Calculated properties

WSnSe₄ (tungsten tin selenide) (P-6m2, No. 187), +1.2% (0001) biaxial strain | LAK | density of states within about 0.2 eV of the Fermi level: 0.169 states/eV per atom
GeSi₇C₈ (P3m1, No. 156), uniaxially strained by +1.5% along [0001], zero transverse strain | PBE | hole mass (harmonic mean over directions): 0.599 m_e | energy relative to the unstrained cell: 3.746 meV/atom | uniaxial stress, positive in tension: 7.495 GPa
Ba₃ZrPb₂O₉ (barium zirconium lead oxide) (P-3m1, No. 164) | PBEsol | density: 7.705 g/cm³ | mean distance to the nearest neighbour: 2.276 Å | lattice constant a: 5.997 Å | lattice constant c: 7.347 Å | mean distance from the Pb site to its 6 nearest neighbours: 2.146 Å
Ga₈P₃As₃Sb₂ (Pm, No. 6) | GLLB-SC | hole mass (harmonic mean over directions): 0.122 m_e
Ge3Si3N8 (R3), on the lattice of Hf3Si3N8 | PBE (remark: without LO-TO splitting) | top optical phonon: 810 cm⁻¹
zinc tin arsenide (R3m, No. 160) | PBEsol | volume: 25.0 Å³ per atom [measured: ZnSnAs2 (I-42d): volume 25.04 Å³/atom (diffraction)]
HfSnS2Se2 (P2/m), +3% biaxial strain in the (100) plane | LDA (remark: without LO-TO splitting) | top optical phonon: 287 cm⁻¹
Ti₂Ni₂InP (titanium nickel indium phosphide) (R3m, No. 160), in the Ti₂Ni₂AlP lattice | HSEsol | calculated band gap: 0.42 eV
PbBi₂SnO₆ (lead bismuth tin oxide) (P4/mmm, No. 123) | PBE | volume: 16.6 Å³ per atom
MgAgCoF₆ (magnesium silver cobalt fluoride) (P-31c, No. 163) | PBE+U | net moment: 0.00 μB per atom
GaInAl₂N₄ (gallium indium aluminum nitride) (P2/m, No. 10) | PBEsol | density: 6.313 g/cm³ | mean distance to the nearest neighbour: 2.085 Å | lattice constant a: 5.212 Å | lattice constant b: 3.008 Å | lattice constant c: 5.235 Å | β of the conventional cell: 109.3 °
In₂SeS (R3m, No. 160) | LDA | volume: 26.3 Å³ per atom
PbSeO4 (C2/c) | SevenNet-l3i5 (machine-learned potential) | volume: 16.6 Å³ per atom [measured: PbSeO4 (Pnma): volume 14.37 Å³/atom (diffraction)]
Dy4VFe3Sn7 (Pmm2) | PBE | volume: 22.7 Å³ per atom
Ta₃Mo₃N₄ (tantalum molybdenum nitride) (P4mm, No. 99), uniaxially strained by +1% along [110], zero transverse strain | r2SCAN (remark: without LO-TO splitting) | top optical phonon: 610 cm⁻¹
germania (C222₁, No. 20), -2% (001) biaxial strain | PBEsol | calculated smallest direct gap: 3.515 eV [measured: unstrained GeO2 (rutile, P42/mnm): band gap 4.68 eV]
α-NbPd₃ | PBEsol | density: 11.45 g/cm³ | mean distance to the nearest neighbour: 2.741 Å | lattice constant a: 3.876 Å | lattice constant c: 7.961 Å | mean distance from the Nb site to its 12 nearest neighbours: 2.766 Å [measured: a = 3.87, c = 7.96 Å (diffraction)]
SnCdTe₂ (tin cadmium telluride) (R-3m, No. 166), [0001]–[11-20] shear strain: +3.38% | PET-OMat-S (machine-learned potential) | energy relative to the unstrained cell: 1.827 meV/atom | shear stress: 0.567 GPa
SnSi2 (C2/m), +2% uniaxial strain along [001] | MACE-MPA-0 (machine-learned potential) | volume: 24.8 Å³ per atom
YLuO3 (R32) | r²SCANh | calculated band gap: 5.70 eV
AgAu₂Sn intermetallic (F-43m, No. 216) | RPBE | energy of formation: -0.02 eV per atom
InGa2AlO6 (R3) | SevenNet-0 (machine-learned potential) | bulk modulus: 185 GPa
MgZnGeO₄ (Imma, No. 74), ε_[100] = -1%, uniaxial | PBEsol | volume: 10.5 Å³ per atom
HfO2 (Pbca) | PBE | energy relative to the Pca21 structure: -18.96 meV/atom
Co₃NiSi₄ (cobalt nickel silicide) (R3, No. 146), at 6 GPa | LDA | calculated band gap: 0.00 eV
CoNiGeSi (Pmmm), at 9 GPa | PBE | calculated band gap: 0.00 eV
SrZrGaSb (Amm2) | SevenNet-0 (machine-learned potential) (remark: doubtful: it relaxed to a cell whose proportions differ from the given one's by over 8%) | bulk modulus: 57 GPa
HgZnS₂ (mercury zinc sulfide) (P3m1, No. 156), +1% (11-20) biaxial strain | PBEsol | volume: 22.4 Å³ per atom
ZrWS₃Se (P3m1, No. 156) | GFN1-xTB (tight binding) (remark: doubtful: it relaxed to a cell whose proportions differ from the given one's by over 8%) | lowest optical phonon at the zone centre (negative if imaginary): 22.92 cm⁻¹
Ta₂Mo₂SeTe₇ (Pm, No. 6), (001) biaxial strain, ε_∥ = +2.25%, ε_⊥ = 0 | LDA | density of states within about 0.4 eV of the Fermi level: 0.505 states/eV per atom
Ni2GeSi (Pmc21), -0.5% biaxial strain in the (010) plane | PBE | longest distance from Si to its first shell of neighbours: 2.763 Å | strain normal to the (010) plane: 0.490 %
HZO (R-3m, No. 166) | HSE06@PBE | calculated band gap: 5.53 eV